DFT results

| Formula | Symmetry | System | observed | Functional | Calculated bandgap energy [eV] |
|---|---|---|---|---|---|
| RbN3 | P4/mmm | +3% biaxial strain in the (100) plane | - | PBEsol0 | 5.55 |
| OsSe2 | Pnnm | - | - | GGA-PBE | 0.39 |
| AlBAs2 | R3m | - | - | HSE03 | 0.92 |
| T2-MgAl2C2 | P-3m1 | +0.8% biaxial strain in the (11-20) plane | - | PBE+D3(BJ) | 1.70 |
| TiSi3C4 | P-4m2 | +1% biaxial strain in the (001) plane | - | GGA-PBEsol | 0.98 |
| MgCu2-type SrAl2 | - | - | - | r²SCAN | 0.00 |
| perovskite KTaO3 | - | - | band gap = 3.5 eV (powder, diffuse reflectance) | LAK | 2.79 |
| ZrNiSn half-Heusler | - | - | band gap = 0.66 eV (half-Heusler, single crystal, ARPES) | WC | 0.52 |
| LiH | Fm-3m | at 10 GPa | - | HSE | 3.89 |
| L21 HfNi2Ga | - | on the lattice of TaNi2Ga | - | GGA-PBEsol | 0.00 |
| InGaN2 | P-4m2 | - | In0.5Ga0.5N (alloy, wurtzite, P63mc): band gap = 1.75 eV (film, 295 K, optical absorption) | DFT-LDA | 0.33 |
| rock-salt MgSe | - | +3.6% shear strain between [110] and [001] | unstrained MgSe (zincblende, F-43m): band gap = 4.0 eV | GGA-PBEsol | 1.58 |
| 3C-GaP | - | +2.4% biaxial strain in the (001) plane | unstrained GaP (zinc-blende, F-43m): band gap = 2.3 eV (indirect) | GGA-PBEsol | 1.08 |
| rock-salt TaC | Fm-3m | at 16 GPa | - | GGA-PBE | 0.00 |
| Au2S | Pn-3m | at 4 GPa | - | GGA-PBE | 2.10 |
| Zn3CdO4 | Pm-3m | - | Zn3CdO4 (alloy, P63mc): band gap = 2.46 eV (film, near-band-edge luminescence) | GGA-PBEsol | 0.00 |
| TiSi2 | I4/mmm | - | TiSi2 (Fddd): band gap = 0 eV (a metal, no gap) | LAK | 0.00 |
| rock-salt PbSe | Fm-3m | -1% uniaxial strain along [001] | unstrained PbSe (cubic, Fm-3m): band gap = 0.27 eV (300 K) | GW (G₀W₀@PBE) | 0.57 |
| SiGe | P-6m2 | - | Si0.5Ge0.5 (alloy, amorphous): optical gap = 1.45 eV (film, hydrogenated a-Si,Ge:H, about 50 at.% Ge, glow discharge, Tauc plot) | GW (G₀W₀@PBE) | 0.86 |
| alpha-LiFeO2-type LiInO2 | - | - | band gap = 4.0 eV (tetragonal, powder, UV-vis diffuse reflectance) | HSE06@PBE | 3.27 |
| TiSiC2 | P3m1 | - | - | DFT-LDA | 1.00 |
| ZnSiN2 | P3m1 | - | - | GW (G₀W₀@PBE) | 1.97 |
| PtCu3 | Pm-3m | +2.4% uniaxial strain along [001], other dimensions held | unstrained PtCu3 (ordered L1_2, Pm-3m): band gap = 0 eV (metallic, no gap) | RPBE | 0.00 |
| w-AlN | - | +2% biaxial strain in the (0001) plane | unstrained AlN (P63mc): band gap = 6.28 eV | DFT-LDA | 3.73 |
| galena (PbS) | - | - | band gap = 0.41 eV (bulk) | HSE06@PBE | 0.62 |
| layered perovskite K2ZnF4 | - | - | - | DFT-LDA | 4.13 |
| K2S | Fm-3m | - | - | GW (G₀W₀@LDA) | 4.13 |
| bct In | - | +1% biaxial strain in the (110) plane | unstrained In (I4/mmm): band gap = 0 eV (a metal, no gap) | PBE+D4 | 0.00 |
| α-quartz SiO2 | - | at 4 GPa | SiO2 (α-quartz, P3121) at ambient pressure: band gap = 8.9 eV | GGA-PBEsol | 5.96 |
| C15 SrIr2 | - | - | band gap = 0 eV (a metal, no gap) | MS2 | 0.00 |
| rock-salt LiCl | Fm-3m | +1.2% biaxial strain in the (001) plane | unstrained LiCl (rock-salt, Fm-3m): band gap = 9.5 eV (approximate) | HSE06@PBE | 7.76 |
| B2NP | P-4m2 | -1.5% biaxial strain in the (001) plane, other dimensions held | - | GFN1-xTB (tight binding) | 2.33 |